Computed values

According to r²SCAN, KCoO2 (P4/nmm) has a crystal density of 3.81 g/cm^3, an E_hull (compound itself excluded from the hull) of 17 meV/atom and an atomization energy per atom of 4.28 eV/atom. In experiments on it, the density is 3.65 g/cm³ (tetragonal, powder, directly measured, not X-ray density).
At the r²SCAN level, Hf2N2Po (P6_3/mmc) shows a net magnetic moment μ of 0.00 μB/atom.
At the r2SCAN+rVV10 level, Sn3SiS8 (C2/m) shows a calculated bandgap energy of 1.34 eV.
At the r²SCAN level, L12 Ti3Al shows a shear modulus μ of 68 GPa and a Young's modulus of 169 GPa. Measurements on Ti3Al (P63/mmc) find a shear modulus of 59 GPa and a Young's modulus of 144.7 GPa.
According to r2SCAN+rVV10, CsTl3F4 (P4/nmm) has a calculated bandgap energy of 2.80 eV.
At the r²SCAN level, NiGaSi (P4/nmm) shows a net magnetic moment μ of 0.00 μB/atom.
According to r2SCAN+U, Mg8CdMo15O32 (Cm) has a volume of 12.2 Å3/atom.
At the r2SCAN+rVV10 level, PtAu2 (Cmcm) shows a crystal density of 19.62 g/cm^3, an E_hull (compound itself excluded from the hull) of 83 meV/atom, an atomization energy per atom of 4.50 eV/atom and an electronic density of states at the Fermi level N(EF) of 0.41 per eV per atom.
According to HSEsol, Pb12Ti11TcO35F (Fmm2) has a volume of 12.4 Å3/atom.
According to r2SCAN+rVV10, MoGaAl (Cmcm) has a volume of 15.0 Å3/atom.
At the r²SCAN level, the (100) surface of V7Ir (I4/mmm) shows a γ_surf of 2.90 J/m2.
According to r2SCAN+rVV10, CsTa3W4SnSb2 (C2/m) has a volume of 22.6 Å3/atom.
At the r2SCAN+rVV10 level, the Sc6Cu2O (10-2) surface (P2_1/c) shows a γ_surf of 1.84 J/m2.
According to r2SCAN+rVV10, NaGa3Te5 (P2_13) has a shear modulus μ of 21 GPa and a Young's modulus of 52 GPa. Experiment gives NaGa3Te5 (R32) a Young's modulus of 33.8 GPa (polycrystal, 94% dense, 295 K, from ultrasonic speeds).
At the a hydrogen-like model (on r2SCAN+rVV10's band mass) level, H_i in BeGaAlSbAsTe (P3m1) (remark: a hydrogen-like estimate) shows an acceptor transition level relative to the valence band maximum of 0.04 eV and a deepest defect energy level (above the VBM or below the CBM, whichever is closer) of 0.04 eV.
According to r²SCAN, Pt2In3 (P-3m1) has an incompressibility of 124 GPa.
At the r²SCAN level, Zr8C7O2 (P-3m1) shows a crystal density of 6.45 g/cm^3, an atomization energy per atom of 7.58 eV/atom and an electronic density of states at the Fermi level N(EF) of 0.096 per eV per atom.
According to LDA, Ni4Al3Ge (Im-3m) has a crystal density of 7.07 g/cm^3, an E_hull (compound itself excluded from the hull) of 46 meV/atom and an electronic density of states at the Fermi level N(EF) of 0.32 per eV per atom.
According to HSE06, SrO2 (C2/c) has a volume of 15.2 Å3/atom. In the lab, SrO2 (I4/mmm) shows a volume of 13.76 Å³/atom (diffraction).
According to HSE06, TlHf3V8O24 (P1) has a largest atomic magnetic moment of 0.72 μ_B and a spontaneous magnetization of 0.11 T.
At the r²SCAN level, CaCu4Al (Cmmm) shows a volume of 15.4 Å3/atom.
At the r²SCAN level, TmTcN2 (Pnma) shows a ΔHf of -1.17 eV/atom.
According to r²SCAN, Ti3VO6 (Cc) has a crystal density of 4.61 g/cm^3, an E_hull (compound itself excluded from the hull) of 39 meV/atom and an atomization energy per atom of 6.62 eV/atom.
According to r²SCAN, Lu6Zr26C31 (Pm-3m) has a largest atomic magnetic moment of 0.02 μ_B, a spontaneous magnetization of 0.01 T and an unsigned degree of spin polarisation at EF of 9 %.